Simulation summary

With r2SCAN+U+rVV10, we obtain for TlTiCl<sub>3</sub> (space group Cmcm) a calculated minimum vertical gap between the valence and conduction bands of 1.62 eV.

Calculations on bismuth sulfochloride (space group Pnma) with HSE yield a calculated minimum vertical gap between the valence and conduction bands of 2.79 eV. As measured, it has a band gap of 1.89 eV (experimental value quoted from Springer Materials).

With r²SCAN, we obtain for Ba4AgAsTe2 (space group I4/mmm, #139) a calculated minimum vertical gap between the valence and conduction bands of 1.43 eV.

With HSE, we obtain for Ba3SiO5 (space group I4/mcm) a calculated minimum vertical gap between the valence and conduction bands of 5.04 eV.

With HSE, we obtain for Ba<sub>2</sub>AcBiO<sub>6</sub> (space group Fm-3m) a calculated minimum vertical gap between the valence and conduction bands of 4.22 eV, a density of 7.49 g/cm³ and a formation energy ΔE<sub>cp</sub> relative to the most competing phases of 52 meV atom⁻¹.

With r²SCAN, we obtain for Cs<sub>2</sub>HfS<sub>3</sub> (space group C2/m) (nonmagnetic calculation) a calculated minimum vertical gap between the valence and conduction bands of 2.68 eV.

Calculations on lithium metaarsenate (space group R3c) with r²SCAN yield a calculated minimum vertical gap between the valence and conduction bands of 2.43 eV.

With r²SCAN, we obtain for Rb2Be2MnS4 (space group C2/c) a calculated minimum vertical gap between the valence and conduction bands of 3.02 eV.

Calculations on Ra<sub>2</sub>CrWO<sub>6</sub> (space group I4/mmm) with r2SCAN+U+rVV10 yield a calculated minimum vertical gap between the valence and conduction bands of 0.64 eV.

Calculations on Hg<sub>3</sub>O<sub>2</sub>Cl<sub>2</sub> (space group I2<sub>1</sub>3) with HSE yield a calculated minimum vertical gap between the valence and conduction bands of 2.33 eV.

Calculations on KAuI<sub>3</sub> (space group C2/m) with HSE yield a calculated minimum vertical gap between the valence and conduction bands of 1.04 eV.

With HSE, we obtain for BaAl<sub>2</sub>Se<sub>2</sub>S<sub>2</sub> (space group Fddd) a calculated minimum vertical gap between the valence and conduction bands of 4.25 eV, a density of 3.56 g/cm³ and a formation energy ΔE<sub>cp</sub> relative to the most competing phases of 13 meV atom⁻¹.